Q: What does GGA-PBEsol give for Pt8Ge3Si5 (space group Cm, No. 8)?
A: The volume is 15.4 Å³ per atom.

Q: What does revPBE+D3(BJ) give for Mg2AgCd (space group Fm-3m, No. 225) (at 4 GPa)?
A: The density of states within about 0.2 eV of the Fermi level is 0.247 states/eV per atom and the mean Fermi velocity is 13.17 10⁵ m/s.

Task: estimate the vdW-DF-C09 result for Si5CGe4 (space group I-4m2) (+2% biaxial strain in the (001) plane) (remark: doubtful).
Answer: density of states within about 0.2 eV of the Fermi level 0.070 states/eV per atom

Q: What does GGA-PBEsol give for 2H-CuAlO2 (space group P63/mmc) (at 10 GPa)?
A: The volume is 9.4 Å³ per atom.
Experimentally, CuAlO2 (P63/mmc) at ambient pressure has a volume of 9.99 Å³/atom (diffraction).

Task: estimate the RPBE result for TlYS2 (space group R-3m, No. 166).
Answer: volume 27.7 Å³ per atom

Task: estimate the GGA-PBEsol result for HfSnO4 (space group Cmmm) (+1.5% shear strain between [010] and [001]).
Answer: theoretical band gap 2.29 eV

Q: What does r2SCAN meta-GGA give for a sheet of ThTe2I2?
A: The theoretical smallest direct gap is 1.787 eV.

Q: What does GGA-PBE give for In4SbAs2P (space group P-42m)?
A: The bulk modulus is 47 GPa.

Q: What does GGA-PBEsol give for TiSiO4 (space group P2/c, No. 13) (at 4 GPa)?
A: The lattice constant a is 5.137 Å, the lattice constant b is 5.154 Å, the lattice constant c is 5.078 Å, the density is 3.982 g/cm³, the mean distance to the nearest neighbour is 1.801 Å and the shortest distance from O to its first shell of neighbours is 1.773 Å.

Task: estimate the GGA-PBEsol result for a two-dimensional (2D) nanosheet of HfNbSeSTe2 (uniaxial strain of +4.8% in the sheet plane, transverse to the shortest primitive vector).
Answer: work function 4.80 eV

Q: What does GGA-PBEsol give for PbTi2SnO6 (space group P4/mmm, No. 123) (at 4.5 GPa)?
A: The volume is 11.7 Å³ per atom.

Task: estimate the GGA-PBE result for NaW3O9 (space group P6/mmm).
Answer: density 6.452 g/cm³, mean distance to the nearest neighbour 1.988 Å, lattice constant a 7.453 Å, lattice constant c 3.844 Å and mean distance from the Na site to its 12 nearest neighbours 3.219 Å

Q: What does rSCAN give for cubic CaZrO3 (space group Pm-3m) (at 3 GPa)?
A: The volume is 13.6 Å³ per atom.
Measurements on CaZrO3 (Pm-3m) at ambient pressure find a volume of 12.99 Å³/atom (diffraction).

Q: What does GGA-PBE give for K2NaMoF6 (space group Fm-3m, No. 225)?
A: The largest spin moment on one atom is 2.531 μB.

Task: estimate the GGA-PBEsol result for Li2TaNbO6 (space group R3, No. 146) (at 2 GPa).
Answer: lowest optical phonon at the zone centre (negative if imaginary) 147.7 cm⁻¹, mean electronic relative permittivity 5.404, long-wavelength refractive index (mean over directions) 2.325 and birefringence (extraordinary less ordinary index) 0.008

Task: estimate the GGA-PBE result for Ga3AlAs4 (space group Pm) (+3% shear strain between [001] and [100]).
Answer: mean distance to the nearest neighbour 2.484 Å, shortest distance from Ga to its first shell of neighbours 2.487 Å and longest distance from Ga to its first shell of neighbours 2.506 Å